Computed values

| Formula | Symmetry | Case | Functional | Remark | Result | measured |
|---|---|---|---|---|---|---|
| Cu6AsN | Fm-3m | - | HSE06 | - | computed band gap 1.70 eV | - |
| CsRbCaClI3 | Imm2 | - | DD-RSH-CAM | - | computed smallest direct gap 6.572 eV | - |
| RbInS2 | I4/mcm | - | PBEsol | - | energy of formation -0.95 eV per atom | - |
| As4Mn | P-1, No. 2 | - | SevenNet-l3i5 (machine-learned potential) | doubtful | energy of formation -0.14 eV per atom | - |
| MgHgSe2 | R-3m | - | AFQMC | - | cohesive energy 2.636 eV/atom | - |
| C2Mo4PZn | P-6m2, No. 187 | - | PBEsol | - | elastic constant C33 323.5 GPa; elastic constant C44 132.7 GPa; Poisson's ratio (Hill average) 0.278; longitudinal speed of sound in a polycrystal 6.597 km/s; transverse speed of sound in a polycrystal 3.661 km/s; elastic Debye temperature 520.8 K | - |
| InAl4N5 | R-3m | - | PET-MAD-S 1.6+D3(BJ) (machine-learned potential) | - | bulk modulus 251 GPa | - |
| AlAs4B3Ga2N2 | Cm, No. 8 | - | PBEsol | - | energy of mixing from GaB2NAs2 and GaAl2NAs2 in the P3m1 structure 98.04 meV/atom | - |
| Al4HgSSb4 | R3m, No. 160 | - | HSE06 | - | density 4.788 g/cm³; mean distance to the nearest neighbour 2.586 Å; lattice constant a 4.345 Å; lattice constant c 52.66 Å; mean distance from the Hg site to its 4 nearest neighbours 2.705 Å | - |
| Zn4OTe2S | P-42m | - | SevenNet-0 (machine-learned potential) | - | transverse speed of sound in a polycrystal 1.632 km/s; elastic Debye temperature 194.9 K | - |
| NiPd3V8 | C2/m, No. 12 | - | SG4 | - | volume 13.1 Å³ per atom | - |
| NTi | - | - | HSE06 | without LO-TO splitting | top optical phonon 550 cm⁻¹ | - |
| AgCu2Se4V | P-42m, No. 111 | - | PBEsol | doubtful | static permittivity 8.7 | - |
| ReO3-type CaF6Hf | - | - | HSE06+BSE | - | binding energy of the lowest direct exciton 3.424 eV; energy of the lowest bright exciton 6.884 eV; refractive index at 589 nm with excitons 1.463 | - |
| ordered HgSe0.75S0.25 | Amm2, No. 38 | -4.5% uniaxial strain along [010] | PBEsol | - | volume 29.0 Å³ per atom | - |
| BaBi2OSr3 | Immm, No. 71 | - | MACE-MPA-0 (machine-learned potential) | doubtful: the cell and its end members may not have kept one structure | energy of mixing from Ba4Bi2O and Sr4Bi2O in the I4/mmm structure 55.80 meV/atom | - |
| CdCuZr | P-6m2, No. 187 | - | LDA | - | volume 16.7 Å³ per atom | - |
| Ba2CuO2Cl | R-3m | - | HISS | - | computed band gap 4.49 eV | - |
| BaMn2O8Sr2 | R3m, No. 160 | - | r2SCAN | doubtful | hole mass (harmonic mean over directions) 2.595 m_e | - |
| C3Nb3TiW2 | R3, No. 146 | - | r2SCAN | - | energy of formation -0.51 eV per atom | - |
| CuGaMn | P6_3/mmc, No. 194 | - | SevenNet-l3i5 (machine-learned potential) | - | energy of formation -0.08 eV per atom | - |
| HgZn5Se2Te4 | P3m1 | - | PET-OMAD-S (machine-learned potential) | - | volume 27.2 Å³ per atom | - |
| pyrite-type N2Pt | - | +2.4% biaxial strain in the (001) plane, other dimensions held | r2SCAN | - | energy relative to the unstrained cell 26.30 meV/atom; mean in-plane stress, positive in tension 17.44 GPa | - |
| ScIrAg6 | Fm-3m | - | PBEsol | - | shear modulus (Hill average) 24.70 GPa; Young's modulus (Hill average) 69.86 GPa; elastic constant C11 142.6 GPa; elastic constant C12 132.3 GPa; elastic constant C44 59.89 GPa; Poisson's ratio (Hill average) 0.414 | - |
| LiNbTe2 | P6_3/mmc, No. 194 | - | MS-B86bl | - | energy of formation -0.69 eV per atom | - |
| CrB-type SiY | - | - | r²SCAN+D3(BJ)-ATM | - | density of states within about 0.2 eV of the Fermi level 0.479 states/eV per atom; mean Fermi velocity 4.724 10⁵ m/s | - |
| AsB4N2P | Pm, No. 6 | at 1.5 GPa | r²SCAN+rVV10 | - | volume 9.0 Å³ per atom | - |
| Ag2PbSe4Zn | I-4, No. 82 | - | r2SCAN | - | density 6.151 g/cm³; mean distance to the nearest neighbour 2.531 Å; lattice constant a 6.086 Å; lattice constant c 11.72 Å; mean distance from the Pb site to its 4 nearest neighbours 2.684 Å | - |
| wolframite-type O4ScTa | - | -3% uniaxial strain along [010] | HSE06 | - | computed smallest direct gap 5.774 eV; energy relative to the unstrained cell 6.174 meV/atom; uniaxial stress, positive in tension -5.673 GPa | - |
| CLi | Immm, No. 71 | - | WC | - | volume 11.7 Å³ per atom | volume 11.99 Å³/atom (diffraction) |
| Hf2O8SnTi | Cmm2, No. 35 | - | HSE06 | - | volume 11.9 Å³ per atom | - |
| Cu2GeHgSSeTe2 | Cm, No. 8 | +2.4% uniaxial strain along [001] | PBEsol | - | computed band gap 0.00 eV | - |